- InGa<sub>2</sub>PAs<sub>2</sub> [P3m1]: r2SCAN calculated E<sub>gap</sub> 0.51 eV
- stishovite (SiO2) [P42/mnm], at 5 GPa: revPBE+D3(BJ) calculated E<sub>gap</sub> 5.63 eV; vs experiment: SiO2 (P42/mnm) at ambient pressure: optical gap = 8.75 eV (single crystal, 290 K, optical absorption threshold)
- InAl<sub>2</sub>P<sub>2</sub>As [Imm2]: GW (G0W0 from PBEsol) calculated E<sub>gap</sub> 1.80 eV
- PbSi<sub>7</sub>C<sub>8</sub> [P3m1]: GFN1-xTB (tight binding) calculated E<sub>gap</sub> 1.35 eV
- BaCa<sub>2</sub>Sb<sub>2</sub> [P-3m1]: HSE06@PBE calculated E<sub>gap</sub> 1.72 eV
- GaBP<sub>2</sub> [R3m]: PBE0@PBE calculated E<sub>gap</sub> 1.79 eV
- MgGeSi2O6 [R3]: PBE calculated E<sub>gap</sub> 3.57 eV
- Pb<sub>2</sub>SnTiO<sub>6</sub> [P4mm], at a pressure of 12 GPa: LDA calculated E<sub>gap</sub> 1.69 eV
- ordered CdS<sub>0.75</sub>Se<sub>0.25</sub> [P3m1], at a pressure of 4 GPa: HSE06@PBE calculated E<sub>gap</sub> 1.72 eV
- Y4Sb2Te3 [P-43m]: HSE06 calculated E<sub>gap</sub> 0.47 eV
- In<sub>4</sub>YSc<sub>3</sub>N<sub>8</sub> [P3m1]: revTPSS calculated E<sub>gap</sub> 0.72 eV
- wurtzite SiC: PBE calculated E<sub>gap</sub> 2.31 eV; vs experiment: band gap = 3.3 eV (2H, indirect)
- AlMoN<sub>2</sub> [P6<sub>3</sub>/mmc]: AM05 calculated E<sub>gap</sub> 0.00 eV
- PtPdTe<sub>4</sub> [P2<sub>1</sub>/c], +2.4% [001] uniaxial strain: mBJ calculated E<sub>gap</sub> 0.00 eV
- YAlTaNbO8 [P2], +1% uniaxial strain along [010]: PBE0@PBE calculated E<sub>gap</sub> 6.00 eV
- hexagonal La<sub>2</sub>O<sub>3</sub> [P-3m1], (0001) in-plane biaxial strain of +2%: PBE+SOC calculated E<sub>gap</sub> 3.64 eV; vs experiment: unstrained La2O3 (P-3m1): band gap = 6.0 eV (indirect, approximate)
- alpha-Zn<sub>3</sub>V<sub>2</sub>O<sub>8</sub>: PBE0 calculated E<sub>gap</sub> 4.99 eV; vs experiment: band gap = 2.96 eV (powder, UV-vis absorption edge with integrating sphere)
- In<sub>6</sub>WO<sub>12</sub> [R-3], (0001) in-plane biaxial strain of +0.75%: HSE06@PBE calculated E<sub>gap</sub> 3.65 eV
- CaBe<sub>2</sub>As<sub>2</sub> [P-3m1], +1% [0001] uniaxial strain: HSE06@PBE calculated E<sub>gap</sub> 1.39 eV
- Tl<sub>2</sub>Ga<sub>2</sub>SeTe<sub>3</sub> [Fmm2]: LDA (remark: doubtful: the gap is so narrow that the bands may be crossed or inverted) calculated E<sub>gap</sub> 0.09 eV
- BeZnO<sub>2</sub> [P3m1], (0001) in-plane biaxial strain of +0.75%: WC calculated E<sub>gap</sub> 2.10 eV
- In<sub>4</sub>O<sub>4</sub>SeS [P-6m2], (0001) in-plane biaxial strain of +0.5%: PBE0 calculated E<sub>gap</sub> 0.73 eV
- β-LaSc<sub>3</sub>B<sub>4</sub>O<sub>12</sub> [R32]: HSE06 calculated E<sub>gap</sub> 6.52 eV
- TiTaSe<sub>4</sub> [P-3m1]: LDA (VWN) calculated E<sub>gap</sub> 0.00 eV